Calculated properties

We ran BEEF-vdW on In4AuPdLa12 [#189] (-0.75% biaxial strain in the (0001) plane) and found that its average volume per atom is 32.5 Å³ per atom.
When AlIn2P2As [#156] is calculated with PET-OMat-S (machine-learned potential), the average volume per atom is 25.4 Å³ per atom.
When Hf4Zr4Mo3WIr4 [P-43m] is calculated with PET-MAD-S 1.6 (machine-learned potential), the average volume per atom is 17.8 Å³ per atom.
When AsOF [#4] is calculated with r2SCAN+D3(BJ), the average volume per atom is 16.5 Å³ per atom.
When PbSn2MgS4 [P2/m] is calculated with DFT (r2SCAN), the average volume per atom is 23.5 Å³ per atom.
When VMn (Pm-3m) is measured, the volume is 12.19 Å³/atom (diffraction). We ran r2SCAN-L on B2 VMn and found that its average volume per atom is 11.8 Å³ per atom.
In the lab, LaP2 (Cc) shows a volume of 22.77 Å³/atom (diffraction). When LaP2 [Fm-3m] is calculated with HSEsol, the average volume per atom is 25.4 Å³ per atom.
When Mo3V [#225] (at 5 GPa) is calculated with optB88-vdW, the average volume per atom is 15.0 Å³ per atom.
When CuCo3O [#221] is calculated with DFT (PBEsol), the average volume per atom is 10.2 Å³ per atom.
In the lab, TiO2 (P42/mnm) shows a volume of 10.40 Å³/atom (diffraction). We ran DFT (PBEsol) on rutile (titanium dioxide) and found that its average volume per atom is 10.3 Å³ per atom.
When AuAlB4 [#191] is calculated with WC, the average volume per atom is 9.4 Å³ per atom.
We ran DFT (r2SCAN) on VNb2Ta2N5 [#187] (-1.5% biaxial strain in the (0001) plane) and found that its average volume per atom is 10.2 Å³ per atom.